First-principles data

Tl2PbCl4 (C2/m) | MVS | calculated Eg: 3.12 eV
tetragonal Bi2OS2 (P4/nmm, #129), (110)-plane biaxial strain: +3%, cell clamped out of plane | HLE17 | calculated Eg: 1.42 eV [experiment: unstrained Bi2OS2 (tetragonal layered, CeOBiS2 type, P4/nmm): band gap 0.99 eV (powder, diffuse reflectance)]